{"formula": "GaIn4As3P2", "sg": "R3m, rhombohedral", "case": "external pressure of 3 GPa", "xc": "r2SCAN", "remark": "without LO-TO splitting", "maximum zone-center phonon frequency (no LO-TO splitting) [1/cm]": 347}
{"formula": "Nb2NiSi2", "sg": "Immm, orthorhombic", "xc": "MS-PBEl", "DOS near EF (about ±0.2 eV) [states/eV per atom]": 0.274}
{"formula": "M'-GdTaO4", "case": "under biaxial strain of +1% in the (001) plane", "xc": "r2SCAN", "V/N [Å3/atom]": 12.8, "experiment": "unstrained GdTaO4 (P2/c): volume = 12.61 Å³/atom (diffraction)"}
{"formula": "Si5C", "sg": "I-4m2, tetragonal", "case": "under biaxial strain of +0.75% in the (001) plane", "xc": "PET-OMAD-S (machine-learned potential)", "strain energy Es [meV atom⁻¹]": 1.022, "half-trace of the in-plane stress tensor (compression negative) [GPa]": 1.309}
{"formula": "TaMoSi", "sg": "P-62m, hexagonal", "xc": "r2SCAN", "DOS near EF (about ±0.2 eV) [states/eV per atom]": 0.322}
{"formula": "Zn2Hg4Se5Te", "sg": "P3m1, trigonal", "case": "under biaxial strain of +3% in the (10-10) plane", "xc": "HISS", "V/N [Å3/atom]": 28.5}
{"formula": "TaRuNiCu", "sg": "Pmmm", "xc": "PBEsol", "remark": "without LO-TO splitting", "maximum zone-center phonon frequency (no LO-TO splitting) [1/cm]": 262}
{"formula": "rock-salt MgSe", "sg": "Fm-3m, cubic", "case": "+3.6% axial strain in the [001] direction", "xc": "PBEsol", "V/N [Å3/atom]": 20.6}
{"formula": "Nb2GeC MAX phase", "sg": "P63/mmc", "xc": "r2SCAN+SOC", "DOS near EF (about ±0.2 eV) [states/eV per atom]": 0.333}
{"formula": "BaInGe", "sg": "C2/m, monoclinic", "xc": "r2SCAN", "ρ_calc [g/cc]": 6.026, "⟨dNN⟩ [Å]": 2.958, "unit-cell parameter a [Å]": 11.86, "b-axis lattice constant [Å]": 4.527, "c-axis length [Å]": 7.995, "cell angle beta (conventional cell) [°]": 123.5}
{"formula": "RbSrH2F", "sg": "P4/mmm, tetragonal", "xc": "HSE06", "theoretical lowest direct band-gap energy E_dir [eV]": 3.745}
{"formula": "MnHfF6", "sg": "P-1, triclinic", "xc": "PET-OMat-S (machine-learned potential)", "incompressibility [GPa]": 61}